Calculated properties

[DFT-LDA] Zr3SSe5 [Cm, monoclinic]: theoretical band gap = 0.0 eV
[r²SCAN+D3(BJ)] CBrN [Pmmn, orthorhombic], -0.8% equibiaxial strain in (010): strain energy per atom = 0.347 meV/atom, mean biaxial stress (tension positive) = -0.330 GPa
[DFT (PBEsol)] gallium orthoniobate (GaNbO4) [C2/m, monoclinic]: mean atomic volume = 12 Å³ per atom; vs measured: GaNbO4 (C2): volume 12.59 Å³/atom (diffraction)
[r²SCAN+D3(BJ)] C22H12Te4 [P-1, triclinic] (remark: doubtful): effective mass of electrons = 2.92 m0
[MACE-MPA-0 (machine-learned potential)] plumbic oxide (PbO2) [Pnma, orthorhombic]: mean atomic volume = 14 Å³ per atom; vs measured: PbO2 (P42/mnm): volume 13.88 Å³/atom (diffraction)
[r2SCAN meta-GGA] Sn3CuNi2 [R-3c, rhombohedral], in the unit cell of Sn3CuAg2: elastic stiffness constant C33 = 60.16 GPa, elastic stiffness constant C44 = 27.87 GPa, Hill-averaged Poisson ratio = 0.172, longitudinal sound speed in the polycrystalline material = 2.970 km/s, shear sound speed (polycrystalline) = 1.870 km/s, Debye temperature (elastic) = 219.9 K
[HSE06 hybrid DFT] Sc2GeS4 [Fd-3m, cubic]: E_form = -1.5 eV per atom
[r2SCAN meta-GGA] Cu2ZnSnSTe3 [Cm, monoclinic]: theoretical band gap = 0.0 eV
[DFT (PBEsol)] Ag9Zn2 [C2/m]: E_form = 0.0 eV per atom
[r2SCAN meta-GGA] cubic perovskite caesium lead bromide: lattice parameter a = 5.944 angstrom, crystal density = 4.584 g/cm³, average nearest-neighbor distance = 3.218 angstrom; vs measured: a = 5.87 Å (diffraction); CsPbBr3 (orthorhombic, Pnma): density 4.87 g/cm³ (300 K)
[SevenNet-l3i5 (machine-learned potential)] Y2Mn3CrSi4 [P-4m2]: bulk modulus B = 122 GPa
[DFT (PBEsol)] CaMgTi4O8 [Amm2, orthorhombic]: E_form = -3.0 eV per atom
[HISS] Al3Mo2Cu [P4/mmm]: bulk modulus B = 147 GPa
[DFT-LDA] K2Na2PoTe [P4/nmm, tetragonal]: theoretical minimum direct band gap = 1.331 eV
[DFT-LDA] Ni5CoCu4Bi2 [Cm, monoclinic]: magnetization M = 0.2 μB per atom
[r2SCAN meta-GGA] NbVPd6 [P-6m2, hexagonal]: mean atomic volume = 15 Å³ per atom
[PET-OMat-S (machine-learned potential)] Mo3Ru4Ti [I4/mmm, tetragonal]: E_form = 0.0 eV per atom
[HSE12s] In3S4 [Fd-3m, cubic]: mean atomic volume = 24 Å³ per atom; vs measured: volume 22.02 Å³/atom (diffraction)
[SevenNet-l3i5 (machine-learned potential)] Ti2Co3Cu2 [R3m, rhombohedral]: elastic stiffness constant C44 = 31.97 GPa, Hill-averaged Poisson ratio = 0.425, longitudinal sound speed in the polycrystalline material = 5.253 km/s, shear sound speed (polycrystalline) = 1.900 km/s, Debye temperature (elastic) = 276.1 K
[MACE-MPA-0 (machine-learned potential)] Mg3CdO4 [R-3m, rhombohedral]: mean atomic volume = 11 Å³ per atom
[HSE06@PBE] H3GaNF3 [Aem2, orthorhombic]: theoretical band gap = 7.5 eV
[DFT (PBEsol)] NbW8 [I4/mmm]: D(E) averaged from about 0.2 eV below to about 0.2 eV above E_F = 0.423 states/eV per atom
[r²SCAN0] K3InF6 [I4/m, tetragonal]: theoretical minimum direct band gap = 8.905 eV
[N12] Sn3Pb3STe5 [Cm, monoclinic], -1.6% equibiaxial strain in (001): theoretical band gap = 0.3 eV